First-principles data

1. TiAg5 in P4/mmm: LDA electronic DOS in a window of about ±0.4 eV centered on the Fermi energy 0.658 states/eV per atom
2. UAl3 in Pm-3m: HSEsol (remark: not the ground state) magnetic moment per atom 0.71 μ_B/atom
3. Sc6RuCo(100) surface in I4/mmm, 4.4 Å film: r2SCAN (remark: doubtful) surface energy per unit area 1.37 J/m²
4. ditantalum silicide (Ta2Si) in Pnma: OFR2 electronic DOS in a window of about ±0.4 eV centered on the Fermi energy 0.354 states/eV per atom
5. Ta2Nb2VN5 in P-6m2: r²SCAN+D3(BJ)-ATM electronic DOS in a window of about ±0.4 eV centered on the Fermi energy 0.109 states/eV per atom
6. Ge5Se6 in C2/m, neutral Ge vacancy (site 3 of 3), 33-atom cell: PBEsol electronic DOS in a window of about ±0.4 eV centered on the Fermi energy 0.439 states/eV per atom
7. BaSrB2F10 in Imm2: PET-MAD-S 1.6 (machine-learned potential) highest Gamma-point phonon wavenumber of the calculated cell 1109 cm⁻¹
8. ScMnPt2(100) surface in I4/mmm, 6.1 Å film: r²SCAN+rVV10 (remark: doubtful: it includes the strain energy of another functional's geometry) surface energy per unit area 1.92 J/m²
9. alpha-caesium antimony chloride in P-3m1: SCAN theoretical widest DOS gap near the Fermi level EF 2.500 eV, theoretical ε(lowest unoccupied) − ε(highest occupied) 2.500 eV [experiment: optical gap = 3.09 eV (powder)]
10. Fe5Pt2Pd2Ni in P4mm: SevenNet-0 (machine-learned potential) K0 157 GPa
11. Ru4Co, (0001) film, about 11 Å thick ({111} on the underlying cubic axes), with Cu for the outermost Ru: PBEsol (remark: doubtful) magnetic moment per atom 0.30 μ_B/atom
12. Zr5Pb3Se in P63/mcm, neutral Pb self-interstitial (Pb(i)), 36-atom cell, from the pure elements: HSE06 (remark: doubtful: it includes the strain energy of another functional's geometry) formation enthalpy 6.01 eV